DFT results

Calculations on KNa2VO4 (I-42m) (at 5 GPa) with PET-MAD-S 1.6 (machine-learned potential) yield a mean atomic volume of 14 Å³/atom.
In experiments on SrSnO3 (Pnma), the volume is 13.13 Å³/atom (diffraction). Calculations on SrSnO3 (R-3c) with HSE yield a mean atomic volume of 13 Å³/atom.
Calculations on CaPdCoP2 (F222, No. 22) with BEEF-vdW yield a mean atomic volume of 16 Å³/atom.
Calculations on Sr2PtAgN (P4/mmm, No. 123) with r2SCAN+SOC yield a mean atomic volume of 23 Å³/atom.
With LDA, we obtain for Ga3BAsSb2P (Pm, No. 6) a mean atomic volume of 21 Å³/atom.
With PET-MAD-S 1.6 (machine-learned potential), we obtain for ZrTi5Ga2N2 (Amm2, No. 38) a mean atomic volume of 14 Å³/atom.
Calculations on Ru2Cu3 (I4/mmm, No. 139) with GGA-PBEsol yield a mean atomic volume of 12 Å³/atom.
Calculations on TaGeP (P4/nmm) with r²SCAN yield a mean atomic volume of 16 Å³/atom.
Calculations on RbHgGaF6 (P312) with N12 yield a mean atomic volume of 18 Å³/atom.
Calculations on TiAl3-type Pd3In (I4/mmm) with LDA yield a mean atomic volume of 15 Å³/atom.
Calculations on ScCo4Zn (F-43m, No. 216) with HSE yield a mean atomic volume of 14 Å³/atom.
Calculations on AgScIrPt (F-43m) with r²SCAN yield a mean atomic volume of 16 Å³/atom.
With GGA-PBEsol, we obtain for In6PAs5 (P-4m2, No. 115) a mean atomic volume of 28 Å³/atom.
Calculations on Ca6PtAg (Amm2) (+1.5% uniaxial strain along [010]) with PET-OMAD-S (machine-learned potential) yield a mean atomic volume of 31 Å³/atom.
With MACE-MPA-0 (machine-learned potential), we obtain for TiMo2 (Fd-3m, No. 227) a mean atomic volume of 17 Å³/atom.
With MACE-MPA-0+D3(BJ) (machine-learned potential), we obtain for CsRbH4As2 (Pm, No. 6) a mean atomic volume of 24 Å³/atom.